DFT results

Compound, Space group, System, Functional, Calculated direct band gap [eV], experimental value
CdZnO2, -, "(11-20) film, about 8 Å thick (on the ordered crystal's own axes)", DFT-LDA, 0.724, -
rosiaite-type SrSb₂O₆, -, -, HSE06@PBE, 4.878, -
ordered GaSe₀.₆₂₅S₀.₃₇₅, Cm, "freestanding sheet, 2-layer", HSE06@PBE, 2.485, -
(100)-oriented ordered CdSe₀.₅Te₀.₅ surface, P4/nmm, 8.3 Å slab, GGA-PBEsol, 0.856, -
(100)-oriented ordered In₀.₄Al₀.₆As surface, Imm2, 8.3 Å slab, GGA-PBEsol, 1.095, -
wurtzite ZnS, P63mc, "(11-20) surface, 3.8 Å film", HSE06@PBE, 4.313, "bulk ZnS (2H, P63mc): band gap 3.91 eV (2 K, gap at Gamma)"
(110)-oriented CdGeP₂ chalcopyrite surface, -, 8.1 Å slab, GLLB-SC, 1.964, bulk CdGeP2 (I-42d): band gap 1.8 eV
LiI, -, "(001)-cut slab, t ≈ 15 Å, outermost Li atoms replaced with Ag", WC, 2.415, -
(110)-oriented HgTe surface, F4̄3m, 11.8 Å slab, HSE06 hybrid DFT, 0.895, "bulk HgTe (F-43m): band gap 0 eV (a semimetal, at an unstated temperature)"
Pb5SnO6, Pm, "sheet, 2 layers", rVV10, 1.707, -
(110)-oriented cubic ZnTe surface, -, 8.5 Å slab, HSE06@PBE, 2.860, bulk ZnTe (F-43m): band gap 2.26 eV
(010)-oriented ordered Ga₀.₂Al₀.₈As surface, Cm, 6.0 Å slab, r2SCAN meta-GGA, 0.897, -
ordered MoTe₀.₅S₁.₅, Cm, -, PBE+D3(BJ), 1.248, -
GeP, C2/m, "freestanding sheet, 2-layer", PBE+D3(BJ), 0.974, bulk GeP (C2/m): band gap 0.9 eV
(101̄0)-oriented 2H-SiC surface, -, "film thickness: 13.3 Å, termination: H", PBE+D4, 2.961, "bulk SiC (3C, F-43m): smallest direct gap 6.0 eV (298 K)"
Ga2S2Te, I41md, -, HSE06@PBE, 2.918, -